## L10 PtFe (space group P4/mmm)
LAK results
remark: not the ground state
mean atomic volume: 15 Å^3/atom
experiment: volume 13.80 Å³/atom (diffraction)